| Formula | Space group | Case | Functional | Remark | Mean atomic volume [Å3/atom] | experimental value |
|---|---|---|---|---|---|---|
| 2H-tungsten telluride | No. 194 | +1.5% [112̄0] uniaxial strain | r2SCAN+rVV10 | - | 26.1 | - |
| Pt₂CuAl | No. 10 | -1% [001] uniaxial strain | r2SCAN meta-GGA | - | 14.2 | - |
| UNiC2 | P4/nmm | - | HSE06 hybrid DFT | doubtful | 11.5 | - |
| Ga₂AlP₂As | No. 25 | - | r2SCAN meta-GGA | - | 21.1 | - |
| CaScZn2Ge2 | P-3m1 | - | r2SCAN meta-GGA | - | 19.7 | - |
| KSrSiO₃F | No. 187 | - | DFT (PBEsol) | - | 18.1 | - |
| W₂Ta₃Ni | No. 8 | - | HSE06 hybrid DFT | - | 16.2 | - |
| Mo₂RhNi | No. 123 | - | OFR2 | - | 13.6 | - |
| ZnAg | No. 227 | - | vdW-DF3-opt2 | - | 15.8 | ZnAg (Pm-3m): volume 15.72 Å³/atom (diffraction) |
| PbMg₂ZnSe₄ | No. 6 | - | SevenNet-l3i5 (machine-learned potential) | - | 29.0 | - |
| MgBi₂O₆ | No. 162 | - | DFT (PBEsol) | - | 12.9 | - |
| MoMnAs | No. 129 | - | DFT (PBEsol) | - | 15.0 | - |
| MgZr₄N₅ | No. 87 | - | r2SCAN meta-GGA | - | 11.8 | - |
| C₃₈H₂₂ | No. 14 | P = 2 GPa | PET-OMAD-S+D3(BJ) (machine-learned potential) | - | 8.8 | C38H22 (P21/c) at ambient pressure: volume 10.64 Å³/atom (173 K, diffraction) |
| MgGa₂GeN₄ | No. 38 | - | MACE-MPA-0+D3(BJ) (machine-learned potential) | - | 11.8 | - |
| PdAg₂Sn₄ | No. 166 | - | PET-OMat-S (machine-learned potential) | - | 24.1 | - |
| ZrGa₃ | No. 139 | - | DFT-LDA | - | 16.4 | volume 17.21 Å³/atom (diffraction) |
| Co₆InGa₃Al₂ | No. 8 | - | SevenNet-l3i5 (machine-learned potential) | - | 12.4 | - |
| Cu6Fe2SnS8 | P-4m2 | +3% biaxial strain in the (001) plane | DFT (PBEsol) | not the ground state | 17.5 | unstrained Cu6Fe2SnS8 (P-4m2): volume 18.22 Å³/atom (diffraction) |
| Nd₂ScNO₃ | No. 107 | - | MACE-MPA-0 (machine-learned potential) | - | 14.3 | - |
| SrPbGeSe₄ | No. 40 | - | DFT (PBEsol) | - | 27.8 | - |
| FeCo₂Al₃ | No. 139 | I4/mmm atomic arrangement with 67% mixed pairs | MACE-MPA-0 (machine-learned potential) | - | 11.6 | - |
| dizirconium carbide | No. 62 | - | DFT (PBEsol) | - | 16.7 | - |
| LiCa5Hg5Sn | Imm2 | - | r2SCAN meta-GGA | - | 25.5 | - |